Simulation summary

formula & symmetry & case & theory & remark & result & measured \\
\hline
Cd$_{2}$Hg$_{2}$MgSe$_{5}$ & I$\bar{4}$m2 & (100) face & r2SCAN+rVV10 & - & surface energy per unit area 0.43 J/m^2 & - \\
Be$_{4}$BPS$_{4}$ & Pmn2$_{1}$ & (010) face & r2SCAN & - & surface energy per unit area 0.71 J/m^2 & - \\
perovskite lanthanum rhodium oxide & - & - & r2SCAN+rVV10 & - & V/N 12.4 A^3/atom & volume = 12.43 Å³/atom (294 K, diffraction) \\
V$_{7}$CrBa$_{16}$F$_{48}$ & P$\bar{1}$ & - & r2SCAN+U & the magnetic order is undecided & largest atom-resolved magnetic moment 3.09 Bohr magnetons; μ_0M_s 0.01 T; energy change from FM to the most stable non-FM ordering 0.0 meV per magnetic atom & - \\
Ti2Nb4Cd4Al2C3 & P-3m1 & - & r2SCAN+rVV10 & - & modulus of elasticity 201 GPa & - \\
CdMgS$_{2}$ & I$\bar{4}$2d & - & r2SCAN+rVV10 & - & G-modulus 18 GPa; modulus of elasticity 50 GPa & - \\
Zr$_{9}$N$_{10}$ & P6$_{3}$/mmc & - & r2SCAN & - & ρ 6.88 g cm⁻³; ΔE vs. competing phases 67 meV atom⁻¹; cohesion energy 7.05 eV/atom; electronic density of states at the Fermi level N(E$_{F}$) 0.20 per eV per atom & - \\
SnTe2 & P-3m1 & (01-11) surface & r2SCAN & - & E$_{vac}$ − E$_{F}$ 5.44 eV & - \\
V$_{3}$Bi$_{2}$Rb$_{3}$O$_{12}$ & C2/c & - & r2SCAN & - & calculated energy gap 3.32 eV & - \\
Cs17Pr18AuS36 & Amm2 & - & HSEsol & - & V/N 30.8 A^3/atom & - \\
WAlBiO$_{6}$ & Pna2$_{1}$ & - & r2SCAN & - & G-modulus 94 GPa; modulus of elasticity 229 GPa & - \\
Al$_{4}$Cu$_{3}$O$_{8}$ & P2$_{1}$/c & (10$\bar{1}$) face & r2SCAN+U & may be polar & surface energy per unit area 1.27 J/m^2 & - \\
Bi$_{4}$BaLi$_{2}$O$_{12}$ & R$\bar{3}$ & - & HSE06 & - & calculated energy gap 2.81 eV & - \\
Al$_{11}$Rb$_{3}$O$_{18}$ & Cm & - & r2SCAN+rVV10 & - & ρ 3.70 g cm⁻³; ΔE vs. competing phases 54 meV atom⁻¹; cohesion energy 6.08 eV/atom & - \\
Cu$_{15}$Se$_{8}$ & Pmn2$_{1}$ & element: Cu, temperature: 600, vacancies: 0 & PET-MAD corrected by r2SCAN, by classical dynamics & from a line fitted to a curved Arrhenius plot & activation energy for Cu diffusion in the perfect crystal from MD with a DFT-corrected potential 0.23 eV & - \\
AlGe2As & Pmm2 & - & r2SCAN+rVV10 & - & ρ 4.50 g cm⁻³; ΔE vs. competing phases 54 meV atom⁻¹; cohesion energy 3.98 eV/atom & - \\